Ir2AlGe2 (P-3m1) by GGA-PBEsol => atomic volume 15.8 A^3/atom
BiSnTe (P-3m1) by r2SCAN+rVV10 => density 7.46 g/cc, cohesive energy Ec 3.00 eV/atom, DOS(EF) 0.08 per eV per atom
NaBP2O7 (Aem2) by r2SCAN, on the structure from r2SCAN+rVV10, of the electrons alone, at long wavelengths => index of refraction computed with r²SCAN 1.459, Δn (r2SCAN) 0.022
BaCu2Al (R-3m) by r2SCAN, for the best-conducting or the mean polarisation => energy of the first plasmon for the polarisation of highest conductivity or averaged over polarisations 9.92 eV
Na2NiF6 (P321) by r²SCAN (remark: without LO-TO splitting) => maximum zone-center phonon frequency (no LO-TO splitting) 673 1/cm
potassium germanium iodide (KGeI3) (Pna2_1) by r2SCAN+rVV10 => lowest optical phonon frequency at Γ 20 1/cm, max. Gamma-point phonon frequency (incl. LO/TO splitting) 174 1/cm, mean infrared-active phonon frequency 76 1/cm
LiTaOF4 (P4/n) by r²SCAN => atomic volume 13.3 A^3/atom
HfSnO4 (Cmmm) by HSE => computed Eg 4.15 eV
Ba2ThS6 (P4_2/nmc) by HSE => computed Eg 2.28 eV [experimental value: band gap = 2.46 eV (optical measurement)]
ThMgTl (P-62m) by r²SCAN => maximum local magnetic moment 0.29 μB, saturation magnetization 0.12 T, magnitude of the spin polarization at the Fermi level 12 %, magnetic energy difference ΔE = E_other − EFM (lowest-energy other order) 20 meV per magnetic atom
Lu2HfSe4 (Cmmm) by r2SCAN+rVV10 => energy width of the hyperbolic regime 0.19 eV, CIELAB chroma 18, perceptual lightness L* 48, a* 10, CIELAB yellow-blue coordinate b* -16, smallest principal plasma frequency ħω_p 3.67 eV
rock-salt sodium fluoride by r²SCAN => total magnetic moment per atom 0.00 μB per atom